First-principles data

Q: What does optB86b-vdW give for trigonal MgZn2O3 (space group P3m1)?
A: The conduction-band effective mass is 0.23 m_e.

Task: estimate the GGA-PBEsol result for cubic FeSb2 (iron diantimonide) (space group Pa-3).
Answer: net spin moment 0.48 μB/atom

Q: What does revPBE give for monoclinic CdGaS2Cl (space group P2/m) (remark: doubtful: it includes the strain energy of another functional's geometry)?
A: The E_form is -0.49 eV/atom.

Task: estimate the mBJ result for trigonal Sc2InGaO6 (space group P-3m1).
Answer: mh* (harmonic average over directions) 1.091 m_e

Experiment gives LiI (P63mc) an optical gap of 6.12 eV (film, exciton spectrum).
Task: estimate the HSE06@PBE result for LiI (space group P63mc) (+2.4% biaxial strain in the (0001) plane, other dimensions held).
Answer: calculated smallest direct gap 5.085 eV

Task: estimate the MACE-MPA-0 (machine-learned potential) result for orthorhombic In3P2Sb (space group Imm2).
Answer: shear modulus (VRH average) 22.41 GPa, E_VRH 59.27 GPa, Poisson's ratio (Voigt–Reuss–Hill average) 0.323, HV (empirical estimate) 3.383 GPa, aggregate compressional wave velocity VP 4.138 km s⁻¹ and speed of sound (shear waves, polycrystal) 2.118 km s⁻¹

Q: What does GGA-PBE give for trigonal Co2Pd (space group P-3m1) (under uniaxial strain of -1.5% in the [0001] direction)?
A: The mean atomic volume is 12.5 Å^3/atom.

Task: estimate the GGA-PBE result for Ba2HfNbO6 (space group P4/mmm) (at 8 GPa).
Answer: calculated energy band gap 0.00 eV